First-principles data

PET-MAD-S 1.6 (machine-learned potential) gives K4ZnAs2 [R-3m] (+1% biaxial strain in the (0001) plane) a volume of 36.8 Å³ per atom. In experiments on unstrained K4ZnAs2 (R-3m), the volume is 36.67 Å³/atom (293 K, diffraction).

PET-OMAD-S (machine-learned potential) gives D022 NbPd3 a volume of 15.0 Å³ per atom. Measurements on NbPd3 (I4/mmm) find a volume of 14.90 Å³/atom (diffraction).

revPBE+D3(BJ) predicts that rock-salt magnesium sulphide (+1% axial strain in the [001] direction) has a volume of 16.9 Å³ per atom. Measurements on unstrained MgS (Fm-3m) find a volume of 17.61 Å³/atom (diffraction).

r2SCAN gives trigonal calcium magnesium nitride [No. 164] a volume of 13.1 Å³ per atom.

PBE+SOC predicts that B2 TiRu [No. 221] has a volume of 14.6 Å³ per atom. When TiRu (Pm-3m) is measured, the volume is 14.42 Å³/atom (diffraction).

PBEsol predicts that tetragonal zirconium scandium nitride ZrScN2 [No. 123] ((1,1) superlattice) has a volume of 11.4 Å³ per atom.

r2SCAN predicts that trigonal beryllium cadmium zinc telluride BeCdZnTe3 [No. 156] has a volume of 28.5 Å³ per atom.

PET-OMAD-S (machine-learned potential) predicts that zinc-blende aluminium arsenide (-1.6% axial strain in the [001] direction) has a volume of 22.8 Å³ per atom. In experiments on unstrained AlAs (F-43m), the volume is 22.67 Å³/atom (diffraction).

LDA predicts that trigonal calcium zinc phosphide CaZn2P2 [No. 164] has a volume of 18.0 Å³ per atom. In the lab, CaZn2P2 (P-3m1) shows a volume of 19.31 Å³/atom (diffraction).

EAM (force field) predicts that D022 tantalum trialuminide (under an applied pressure of 3 GPa) has a volume of 16.4 Å³ per atom. Experiment gives TaAl3 (I4/mmm) at ambient pressure a volume of 15.75 Å³/atom (293 K, diffraction).

r2SCAN gives γ-MoC [P-6m2] a volume of 10.3 Å³ per atom.

LDA predicts that Nb [Im-3m] has a volume of 17.1 Å³ per atom. As measured, it has a volume of 18.56 Å³/atom (diffraction).